Task: estimate the r²SCAN+rVV10 result for MoSnS4 (Cm) (at the lattice parameters of SnMoSe4).
Answer: electronic DOS in a window of about ±0.2 eV centered on the Fermi energy 0.298 states/eV per atom

Task: estimate the MACE-MPA-0 (machine-learned potential) result for ordered W0.4Mo0.6 (C2/m).
Answer: E_f 0.00 eV atom⁻¹

Task: estimate the BEEF-vdW result for SnAu4Sr (F-43m).
Answer: cell volume per atom 22.9 A^3/atom

Q: What does r²SCAN+D3(BJ) give for C2H3N (Cmc21) (P = 3 GPa)?
A: The hole conductivity effective mass (directional harmonic mean) is 1.379 m_e.

Task: estimate the r²SCAN result for Bi2AgLiSe4 (P2/m).
Answer: calculated band-gap energy 0.58 eV

Task: estimate the HSE result for low cristobalite (SiO2).
Answer: bulk modulus B 16 GPa
When SiO2 (P41212) is measured, the bulk modulus is 16.4 GPa (α-cristobalite, 298 K, adiabatic).

Q: What does r²SCAN+D3(BJ) give for C20H12N4NiS8 (P-1) (P = 2 GPa)?
A: The cell volume per atom is 11.1 A^3/atom.
Experimentally, C20H12N4NiS8 (P-1) at ambient pressure has a volume of 13.13 Å³/atom (293 K, diffraction).

Q: What does WC give for AlCu3Co (I4mm) (remark: doubtful: it includes the strain energy of another functional's geometry)?
A: The E_f is -0.01 eV atom⁻¹.

Task: estimate the WC result for Zn4SSe2Te (Pmm2).
Answer: cell volume per atom 23.4 A^3/atom

Q: What does rVV10 give for In3Se4 (R-3m)?
A: The E_f is -0.48 eV atom⁻¹.

Task: estimate the MACE-MPA-0+D3(BJ) (machine-learned potential) result for C36H22Br3N10 (P-1).
Answer: softest optical mode frequency at q = 0 (negative if unstable) 32.34 cm^-1

Q: What does LDA give for C3H5ClN2S (P21/c)?
A: The hole conductivity effective mass (directional harmonic mean) is 5.072 m_e.